Relaxed structures from a DFT study of interstitial C in BP (F-43m); neutral

They can include metastable forms, forms that only their symmetry keeps from distorting, and reference structures, such as a clean host or a free molecule. Many lattices were held, and may come from another functional.

A supercell with the defect (32 B, 1 C and 32 P atoms), relaxed in r2SCAN:
65
Lattice="0 9.0641 0 -9.0641 0 0 0 0 9.0641" pbc="T T T"
B -6.809 2.281 0.019
B -4.521 4.518 0
B -6.787 6.78 0.017
B -8.989 0.001 0.056
B -4.62 0.006 0.054
P -3.396 1.114 1.118
P -5.658 3.399 1.137
P -1.131 3.376 1.114
P -7.941 5.66 1.137
P -3.393 5.665 1.131
P -1.138 7.947 1.118
P -7.907 1.135 1.17
P -5.687 7.925 1.17
B -4.521 2.262 2.256
B -0.009 2.257 2.278
B -6.8 4.529 2.267
B -2.263 4.529 2.267
B -4.521 6.797 2.279
B -0.009 6.801 2.256
B -6.796 9.061 2.267
B -2.268 9.061 2.267
P -5.687 1.133 3.364
P -1.138 1.111 3.417
P -7.941 3.399 3.398
P -3.392 3.393 3.403
P -5.658 5.66 3.398
P -1.131 5.682 3.421
P -7.907 7.924 3.364
P -3.396 7.944 3.416
B -6.787 2.279 4.518
B -4.521 4.541 4.535
B -0.009 4.518 4.539
B -6.809 6.778 4.516
B -8.989 9.057 4.479
B -4.62 9.053 4.481
B -2.28 2.236 4.56
B -2.245 6.855 4.593
P -7.899 1.147 5.649
P -3.621 1.209 5.587
P -5.687 3.432 5.663
P -1.138 3.38 5.685
P -7.907 5.626 5.662
P -3.396 5.679 5.682
P -5.706 7.915 5.653
P -0.916 7.924 5.662
B -8.989 2.318 6.803
B -4.62 2.315 6.808
B -6.796 4.529 6.799
B -2.267 4.529 6.799
B -8.989 6.741 6.795
B -4.62 6.743 6.791
B -6.8 9.061 6.799
B -2.914 9.061 6.799
C -1.477 9.061 6.799
P -5.706 1.144 7.946
P -0.916 1.134 7.937
P -7.907 3.432 7.937
P -3.396 3.38 7.916
P -5.687 5.626 7.935
P -1.138 5.679 7.913
P -7.899 7.911 7.949
P -3.621 7.85 8.011
B -2.245 2.204 9.006
B -2.28 6.822 9.039
B -0.009 4.54 9.059

A supercell with the defect (108 B, 1 C and 108 P atoms), relaxed in r2SCAN:
217
Lattice="0 13.5962 0 -13.5962 0 0 0 0 13.5962" pbc="T T T"
B -9.065 0.001 0.009
B -11.306 2.276 0.01
B -6.826 2.278 0.012
B -9.067 4.544 0.005
B -11.335 6.801 0.001
B -6.794 6.794 0.002
B -9.062 9.053 0.005
B -11.304 11.32 0.01
B -6.821 11.32 0.011
B -13.505 0.005 0.053
B -4.639 0.006 0.056
P -7.944 1.136 1.148
P -3.402 1.112 1.113
P -10.189 3.407 1.143
P -5.667 3.397 1.132
P -1.125 3.367 1.101
P -12.466 5.666 1.136
P -7.928 5.667 1.136
P -3.397 5.657 1.128
P -10.202 7.928 1.137
P -5.663 7.926 1.137
P -1.134 7.935 1.13
P -12.463 10.199 1.131
P -7.94 10.186 1.144
P -3.402 10.203 1.128
P -10.186 12.459 1.147
P -1.132 12.484 1.112
P -12.41 1.137 1.171
P -5.719 12.458 1.175
B -2.262 4.514 2.248
B -11.304 0 2.291
B -6.825 0.001 2.293
B -2.266 -0.001 2.259
B -13.587 2.26 2.265
B -9.066 2.272 2.278
B -4.527 2.261 2.254
B -11.332 4.535 2.269
B -6.795 4.533 2.267
B -9.064 6.798 2.268
B -4.528 6.793 2.266
B -0.001 6.8 2.265
B -11.334 9.063 2.267
B -6.796 9.06 2.27
B -2.268 9.068 2.263
B -9.062 11.325 2.278
B -4.539 11.332 2.27
B -0.007 11.337 2.254
P -10.19 1.134 3.414
P -5.663 1.131 3.398
P -1.134 1.132 3.395
P -12.466 3.401 3.4
P -7.928 3.401 3.402
P -3.397 3.393 3.392
P -10.198 5.666 3.401
P -5.663 5.664 3.4
P -1.133 5.658 3.393
P -12.466 7.93 3.4
P -7.932 7.929 3.401
P -3.398 7.931 3.399
P -10.202 10.194 3.402
P -5.663 10.194 3.404
P -1.134 10.201 3.396
P -12.466 12.465 3.398
P -7.939 12.461 3.415
P -3.398 12.463 3.398
B -9.063 0.001 4.532
B -4.529 0 4.532
B -0.002 0 4.532
B -11.334 2.268 4.534
B -6.793 2.268 4.529
B -2.265 2.264 4.531
B -9.064 4.534 4.532
B -4.528 4.531 4.528
B -0.002 4.531 4.534
B -11.331 6.798 4.532
B -6.796 6.798 4.532
B -2.265 6.798 4.533
B -9.064 9.063 4.532
B -4.528 9.064 4.537
B -0.001 9.066 4.53
B -11.335 11.329 4.529
B -6.794 11.328 4.536
B -2.265 11.332 4.534
P -12.465 1.131 5.667
P -7.938 1.134 5.65
P -3.399 1.133 5.668
P -10.202 3.402 5.663
P -5.663 3.401 5.662
P -1.134 3.395 5.67
P -12.466 5.665 5.665
P -7.931 5.666 5.664
P -3.398 5.663 5.667
P -10.198 7.93 5.665
P -5.663 7.931 5.666
P -1.133 7.938 5.673
P -12.466 10.195 5.664
P -7.928 10.194 5.664
P -3.397 10.202 5.673
P -10.19 12.463 5.65
P -5.663 12.465 5.667
P -1.134 12.464 5.67
B -11.302 0.002 6.772
B -6.824 0 6.772
B -2.266 0.002 6.806
B -9.061 2.272 6.786
B -4.538 2.264 6.796
B -0.006 2.26 6.81
B -11.334 4.533 6.797
B -6.795 4.536 6.795
B -2.268 4.527 6.803
B -9.064 6.798 6.797
B -4.528 6.802 6.799
B -0.002 6.797 6.8
B -11.332 9.062 6.796
B -6.795 9.063 6.798
B -2.262 9.083 6.817
B -13.586 11.337 6.799
B -9.066 11.325 6.787
B -4.527 11.336 6.811
P -10.185 1.137 7.917
P -5.718 1.137 7.892
P -12.463 3.397 7.934
P -7.94 3.409 7.922
P -3.402 3.39 7.941
P -10.202 5.667 7.929
P -5.663 5.668 7.929
P -1.134 5.661 7.936
P -12.466 7.93 7.93
P -7.928 7.928 7.929
P -3.397 7.938 7.937
P -10.189 10.188 7.923
P -5.667 10.199 7.934
P -12.406 12.458 7.892
P -7.944 12.46 7.917
P -1.13 1.111 7.954
P -1.125 10.23 7.964
P -3.403 12.484 7.951
B -13.499 13.593 9.006
B -4.639 13.59 9.009
B -9.065 0 9.055
B -2.28 2.234 9.097
B -11.302 2.277 9.053
B -6.82 2.277 9.054
B -9.061 4.544 9.059
B -4.538 4.535 9.066
B -0.006 4.52 9.07
B -11.334 6.796 9.063
B -6.793 6.802 9.062
B -2.265 6.8 9.066
B -13.587 9.066 9.07
B -9.066 9.052 9.059
B -4.527 9.077 9.069
B -11.306 11.32 9.054
B -6.826 11.319 9.053
B -2.246 11.399 9.131
P -3.634 1.211 10.12
P -12.411 1.146 10.184
P -7.945 1.139 10.192
P -10.185 3.413 10.193
P -5.718 3.439 10.193
P -1.13 3.377 10.219
P -12.465 5.664 10.199
P -7.938 5.68 10.196
P -3.399 5.663 10.198
P -10.19 7.916 10.197
P -5.663 7.932 10.2
P -1.134 7.936 10.199
P -12.41 10.16 10.194
P -7.944 10.182 10.195
P -3.402 10.217 10.218
P -10.186 12.459 10.193
P -5.722 12.451 10.187
P -0.905 12.464 10.19
B -11.302 0 11.33
B -6.828 0 11.331
C -1.477 0.018 11.313
B -13.499 2.324 11.333
B -9.065 2.275 11.33
B -4.639 2.321 11.336
B -2.266 4.525 11.329
B -11.302 4.559 11.329
B -6.824 4.558 11.33
B -9.063 6.798 11.33
B -4.529 6.798 11.33
B -0.002 6.799 11.33
B -11.304 9.04 11.331
B -6.825 9.038 11.33
B -2.266 9.072 11.332
B -13.505 11.278 11.326
B -9.065 11.321 11.33
B -4.639 11.274 11.325
B -2.917 13.589 11.338
P -3.403 3.379 12.443
P -1.132 10.219 12.443
P -10.186 1.137 12.468
P -5.722 1.143 12.475
P -0.905 1.141 12.462
P -12.406 3.438 12.468
P -7.944 3.413 12.467
P -10.19 5.68 12.464
P -5.663 5.663 12.462
P -1.134 5.66 12.462
P -12.466 7.933 12.462
P -7.939 7.915 12.466
P -3.398 7.932 12.464
P -10.186 10.183 12.468
P -5.719 10.156 12.469
P -3.633 12.379 12.548
P -12.414 12.45 12.476
P -7.945 12.457 12.47
B -2.246 2.2 13.528
B -13.586 4.532 13.59
B -4.527 4.52 13.591
B -2.265 6.797 13.595
B -4.539 9.061 13.595
B -0.007 9.077 13.59
B -2.282 11.358 13.569

A supercell with the defect (32 B, 1 C and 32 P atoms), relaxed in HSE06 with r2SCAN's correction to the forces for the k-mesh:
65
Lattice="0 9.0329 0 -9.0329 0 0 0 0 9.0329" pbc="T T T"
B -6.784 2.277 0.016
B -6.763 6.761 0.014
B -8.956 0.005 0.054
B -4.603 0.011 0.052
P -3.386 1.112 1.114
P -5.64 3.389 1.133
P -1.129 3.366 1.11
P -7.916 5.642 1.133
P -3.381 5.647 1.127
P -1.135 7.922 1.114
P -7.88 1.133 1.167
P -5.67 7.899 1.167
B -4.503 2.258 2.246
B -0.008 6.782 2.246
B -6.772 0.001 2.257
B -2.259 0.001 2.257
B -0.008 2.253 2.268
B -6.775 4.518 2.257
B -2.254 4.518 2.257
B -4.503 6.777 2.268
P -5.67 1.131 3.352
P -1.135 1.109 3.405
P -7.916 3.388 3.386
P -3.381 3.383 3.392
P -5.64 5.641 3.386
P -1.129 5.665 3.409
P -7.88 7.897 3.352
P -3.386 7.918 3.405
B -2.27 2.233 4.542
B -6.763 2.275 4.5
B -4.503 4.529 4.516
B -0.008 4.507 4.521
B -6.784 6.759 4.498
B -8.956 9.031 4.459
B -4.603 9.025 4.462
B -2.237 6.836 4.575
P -7.876 1.144 5.631
P -3.612 1.21 5.565
P -5.67 3.423 5.643
P -7.88 5.607 5.642
P -5.687 7.889 5.634
P -0.914 7.896 5.64
P -1.135 3.37 5.666
P -3.386 5.66 5.663
B -6.777 0.001 6.773
B -2.906 0.001 6.773
C -1.471 0 6.775
B -8.956 2.315 6.777
B -4.603 2.313 6.783
B -6.772 4.518 6.773
B -2.259 4.518 6.773
B -8.956 6.72 6.77
B -4.603 6.723 6.764
P -5.687 1.141 7.918
P -0.914 1.135 7.912
P -7.88 3.423 7.91
P -3.386 3.37 7.889
P -5.67 5.608 7.909
P -1.135 5.661 7.886
P -7.876 7.886 7.921
P -3.612 7.82 7.987
B -2.237 2.2 8.972
B -4.503 4.507 9.03
B -0.008 4.529 9.025
B -2.27 6.803 9.005

A supercell with the defect (32 B, 1 C and 32 P atoms), relaxed in PBEsol with r2SCAN's correction to the forces for the k-mesh:
65
Lattice="0 9.0421 0 -9.0421 0 0 0 0 9.0421" pbc="T T T"
B -6.79 2.28 0.016
B -6.77 6.768 0.014
B -8.966 0.003 0.056
B -4.608 0.013 0.052
P -3.389 1.114 1.116
P -5.645 3.393 1.135
P -1.131 3.369 1.112
P -7.924 5.648 1.134
P -3.385 5.654 1.128
P -1.137 7.929 1.116
P -7.888 1.136 1.169
P -5.675 7.906 1.168
B -4.508 2.261 2.248
B -0.009 6.789 2.248
B -6.778 0.001 2.259
B -2.261 0.001 2.259
B -0.009 2.256 2.27
B -6.782 4.522 2.259
B -2.256 4.522 2.259
B -4.508 6.784 2.27
P -5.675 1.133 3.356
P -1.137 1.11 3.408
P -7.924 3.392 3.39
P -3.385 3.386 3.396
P -5.645 5.647 3.389
P -1.131 5.67 3.412
P -7.888 7.904 3.355
P -3.389 7.926 3.408
B -8.966 0 4.463
B -2.27 2.235 4.546
B -6.77 2.277 4.504
B -4.508 4.533 4.521
B -0.009 4.511 4.525
B -6.79 6.765 4.502
B -4.608 9.032 4.467
B -2.24 6.84 4.577
P -7.884 1.145 5.637
P -3.614 1.215 5.567
P -5.675 3.426 5.648
P -7.888 5.613 5.646
P -5.693 7.898 5.64
P -0.915 7.895 5.637
P -1.137 3.374 5.671
P -3.389 5.666 5.668
B -6.783 0.001 6.78
B -2.911 0.001 6.78
C -1.47 0 6.782
B -8.966 2.319 6.782
B -4.608 2.315 6.792
B -6.778 4.522 6.78
B -2.261 4.522 6.78
B -8.966 6.726 6.779
B -4.608 6.73 6.769
P -5.693 1.142 7.926
P -0.915 1.145 7.929
P -7.888 3.427 7.92
P -3.389 3.374 7.898
P -5.675 5.614 7.918
P -1.137 5.666 7.894
P -7.884 7.895 7.929
P -3.614 7.825 7.999
B -2.24 2.205 8.984
B -4.508 4.512 9.04
B -0.009 4.533 9.035
B -2.27 6.809 9.014
